DFT results

At the rVV10 level, Sc₂CCl₂ (space group R-3m) (remark: doubtful: it relaxed to a cell whose proportions differ from the given one's by over 8%) shows a volume of 18.2 Å³/atom.
According to SevenNet-l3i5 (machine-learned potential), HgCd3S2Te2 (space group P3m1) has a volume of 31.3 Å³/atom.
At the r²SCAN level, Ta2Ag (space group I4/mmm) shows a volume of 17.7 Å³/atom.
According to HSE06, the cerium nickel germanide CeNiGe₃ (space group Fmm2) (remark: doubtful) has a volume of 18.4 Å³/atom.
According to PET-OMAD-S (machine-learned potential), the cesium mercury lead selenide Cs₂HgPbSe₄ (space group I-4) has a volume of 36.2 Å³/atom.
At the rVV10 level, Ga₃Al₃TeSe₂S₃ (space group P31m) (biaxially strained by -2% in the (0001) plane) shows a volume of 24.4 Å³/atom.
According to PBEsol, ordered AlGe₀.₅Si₀.₅ (space group Cm) has a volume of 17.2 Å³/atom.
According to PBEsol, the lead cadmium tin antimonide PbCdSn₂Sb₄ (space group I-4) has a volume of 37.2 Å³/atom.
At the HSE06 level, HgZn3Se3Te (space group P3m1) shows a volume of 26.0 Å³/atom.
According to vdW-DF-cx, the Sc-Al compound ScAl₂ (space group P6₃/mmc) has a volume of 17.9 Å³/atom.
At the MACE-MPA-0 (machine-learned potential) level, YAuOSe (space group Cmme) shows a volume of 19.2 Å³/atom.
At the HSE06 level, ScGeS (space group P4/nmm) shows a volume of 18.1 Å³/atom.
At the optB88-vdW level, the barium nickel oxide BaNiO₃ (space group P6₃mc) (remark: doubtful) shows a volume of 13.4 Å³/atom. Experiment gives it a volume of 13.20 Å³/atom (diffraction).
At the optPBE-vdW level, GaAl₂B₂N₅ (space group Imm2) shows a volume of 8.8 Å³/atom.
According to optPBE-vdW, YInGaAlAs₄ (space group Pm) has a volume of 27.9 Å³/atom.
According to PBEsol, In2P2S2Te5Se (space group P1) (+1% uniaxial strain along [010]) has a volume of 30.5 Å³/atom.